CoNi3TaZr (Cc, #9); DFT (r2SCAN); volume 13.1 A^3/atom
W2Mo5Co (Pmmm); hybrid DFT (HSE06); volume 15.1 A^3/atom
PbCd3S2Se2 (R3m); PET-OMat-S (machine-learned potential); volume 30.1 A^3/atom
C3Ge3Si4 (Cm, #8), ε_biax = +1% in the (100) plane; DFT (r2SCAN); volume 14.5 A^3/atom
Cu3N (Pm-3m), -1.6% biaxial strain in the (110) plane; DFT (LDA); elastic strain energy 4.295 meV atom⁻¹; mean in-plane stress σ_∥ (positive = tensile) -3.316 GPa
rocksalt PuSb; DFT (r2SCAN); total magnetic moment per atom 2.51 Bohr magnetons per atom; vs measured: saturation moment per atom = 0.34 μB (single crystal, 5 K, SQUID magnetization)
Zn3InAlSe6 (R3), -1.5% biaxial strain in the (0001) plane; DFT (PBEsol); CBM effective mass 0.13 mₑ
RuNiAu5Al (Pmm2); DFT (PBEsol); electronic DOS in a window of about ±0.2 eV centered on the Fermi energy 0.861 states/eV per atom